* Y3Ru2Au in P4/mmm: r²SCAN a 3.438 Å, c 10.50 Å, theoretical density 8.909 g/cm³, average nearest-neighbor distance 2.954 Å, minimum nearest-neighbour distance 2.911 Å
* YPdAs in P31m, #157: r²SCAN a 7.084 Å, c 3.998 Å
* In2BNP2 in P3m1, #156: GGA-PBEsol a 3.596 Å, c 9.206 Å
* K4H4Se2Mo5O23 in C2, #5: GGA-PBEsol a 19.54 Å, lattice parameter b 10.15 Å, c 11.80 Å, cell angle beta (conventional cell) 108.1 °
* Cu3AsS4 in Pmn21, Ni substituting for As, 1 in 4: r²SCAN a 7.345 Å, lattice parameter b 6.355 Å, c 6.107 Å, average of the 4 shortest interatomic distances from the doping site 2.164 Å, relative change in volume per atom -1.534 %
* Cd5HgO6 in C2/m, #12, gallium on the cadmium site (Ga_Cd) (site 2 of 3), substitution level 1/15: r²SCAN a 5.807 Å, lattice parameter b 10.01 Å, c 5.777 Å, average of the 6 shortest interatomic distances from the doping site 2.071 Å, relative change in volume per atom -0.848 %
* Ba3FeSn2O9 in P-3m1: r²SCAN a 5.755 Å, c 7.062 Å
* stibnite Sb2S3 in Pnma, V substituting for Sb (3-fold site), 1 in 16: r²SCAN+rVV10 a 11.58 Å, lattice parameter b 3.851 Å, c 10.79 Å, average of the 3 shortest interatomic distances from the doping site 2.472 Å, relative change in volume per atom -2.550 %
* Nb14VSn in P4/mmm, #123, zirconium on the niobium site (Zr_Nb) (site 3 of 5), substitution level 1/28: r²SCAN a 6.623 Å, c 6.608 Å, average of the 8 shortest interatomic distances from the doping site 2.943 Å, relative change in volume per atom 0.730 %
* SnSi3CGe3 in Amm2: GGA-PBEsol a 3.647 Å, lattice parameter b 8.206 Å, c 9.831 Å
* hexagonal RbAuTe in P6_3/mmc, K substituting for Rb, 1 out of 8: r²SCAN a 4.731 Å, c 10.39 Å, average of the 12 shortest interatomic distances from the doping site 3.750 Å, relative change in volume per atom -0.842 %
* Mg3Pd12Ga in P4/mmm, Cu substituting for Pd (site 4 of 5), 1 in 24: GGA-PBEsol a 3.893 Å, c 15.50 Å, average of the 12 shortest interatomic distances from the doping site 2.739 Å, relative change in volume per atom -0.571 %
* CdB2GeO6 in R-3, #148, antimony on the cadmium site (Sb_Cd), substitution level 1/4: r²SCAN a 4.722 Å, c 15.55 Å, average of the 6 shortest interatomic distances from the doping site 2.356 Å, relative change in volume per atom 3.254 %
* Li2NbO3 in C2/m, #12, antimony on the niobium site (Sb_Nb), substitution level 1/6: HSE a 5.304 Å, lattice parameter b 9.090 Å, c 5.306 Å, average of the 6 shortest interatomic distances from the doping site 2.245 Å, relative change in volume per atom 5.434 %
* GaSn2Sb in I-42d, In substituting for Ga, 1 in 8: r²SCAN a 6.392 Å, c 12.83 Å, average of the 4 shortest interatomic distances from the doping site 2.787 Å, relative change in volume per atom 1.330 %
* Ta2WMoS8 in P3m1, As substituting for S (site 6 of 8), 1 in 32: r²SCAN+D3(BJ) a 3.254 Å, c 24.54 Å, average of the 3 shortest interatomic distances from the doping site 2.542 Å, relative change in volume per atom 0.338 %
* LaPt4CuGa2 in R-3m, #166, zinc on the gallium site (Zn_Ga), substitution level 1/8: r²SCAN a 4.254 Å, c 26.68 Å, average of the 10 shortest interatomic distances from the doping site 2.744 Å, relative change in volume per atom -0.215 %
* K2H2AlOF5 in Cmcm, #63, tin on the aluminum site (Sn_Al), substitution level 1/4: HSE a 9.901 Å, lattice parameter b 8.155 Å, c 7.742 Å, average of the 6 shortest interatomic distances from the doping site 2.132 Å, relative change in volume per atom 7.362 %
* Al2PSb in I-42d, #122, tin on the antimony site (Sn_Sb), substitution level 1/16: HSE a 5.837 Å, c 11.51 Å, average of the 4 shortest interatomic distances from the doping site 2.666 Å, relative change in volume per atom 0.111 %
* HfZrTaS6 in P312, #149: r²SCAN+D3(BJ) a 6.134 Å, c 5.874 Å
* Cu5SnAs in P4/mmm, #123, germanium on the arsenic site (Ge_As), substitution level 1/4: r²SCAN a 4.045 Å, c 6.206 Å, average of the 8 shortest interatomic distances from the doping site 2.426 Å, relative change in volume per atom -0.430 %
* In2AlAs3 in C2221, #20, germanium on the arsenic site (Ge_As) (next to 2 Al and 2 In), substitution level 1/12: r²SCAN a 5.944 Å, lattice parameter b 18.04 Å, c 5.932 Å, average of the 4 shortest interatomic distances from the doping site 2.553 Å, relative change in volume per atom 0.360 %
* CrF5 in Pbcm, Ta substituting for Cr, 1 in 4: r²SCAN+rVV10 a 7.549 Å, lattice parameter b 7.621 Å, c 5.572 Å, average of the 4 shortest interatomic distances from the doping site 1.853 Å, relative change in volume per atom 3.919 %
* Mg2Pb5S5Se2 in Cm, #8: HSE a 7.097 Å, lattice parameter b 4.097 Å, c 23.93 Å
* Al8P6AsSb in Amm2: GGA-PBEsol a 7.896 Å, lattice parameter b 7.891 Å, c 11.15 Å
* B3 beryllium sulfide, cobalt on the beryllium site (Co_Be), substitution level 1/27: r²SCAN a 4.889 Å, average of the 4 shortest interatomic distances from the doping site 2.235 Å, relative change in volume per atom 1.007 %
* MoNi2Si3 in R3m: r²SCAN a 3.745 Å, c 20.18 Å, theoretical density 6.048 g/cm³, average nearest-neighbor distance 2.320 Å, minimum nearest-neighbour distance 2.262 Å
* MoRuAl4 in Cmmm, #65: GGA-PBEsol a 4.507 Å, lattice parameter b 8.482 Å, c 4.522 Å, theoretical density 5.858 g/cm³, average nearest-neighbor distance 2.624 Å, minimum nearest-neighbour distance 2.620 Å
* AgCu2MnSe4 in I-42m, #121, nickel on the manganese site (Ni_Mn), substitution level 1/4: r²SCAN a 5.645 Å, c 11.05 Å, average of the 4 shortest interatomic distances from the doping site 2.284 Å, relative change in volume per atom -1.290 %
* HfTa3C2 in P-3m1, Na substituting for Hf, 16.7% Na: r²SCAN a 6.300 Å, c 5.028 Å, average of the 3 shortest interatomic distances from the doping site 2.394 Å, relative change in volume per atom 0.236 %
* Y8Sb3Te4 in C2/m, S substituting for Te (site 3 of 3), 1 in 8: r²SCAN a 12.15 Å, lattice parameter b 12.16 Å, c 8.583 Å, average of the 6 shortest interatomic distances from the doping site 2.817 Å, relative change in volume per atom -1.791 %
* cesium copper tribromide in C2221, #20: HSE a 7.866 Å, lattice parameter b 12.99 Å, c 13.06 Å; vs expt.: a = 7.666, b = 12.776, c = 12.653 Å (diffraction, on the paper's own axes)